Computed values

| compound | symmetry | functional | V/N [Å3/atom] | experimental value |
|---|---|---|---|---|
| tetragonal PbVO3 | P4mm | r²SCAN+U | 13.7 | volume 13.45 Å³/atom (90 K, diffraction) |
| tetragonal ordered Mg0.2Zn0.8S | I-4 | r²SCAN+rVV10 | 19.9 | - |
| cubic PrPdBi | F-43m | r²SCAN | 26.9 | - |
| rhombohedral Mg3WO6 | R3 | HSE06 | 10.5 | - |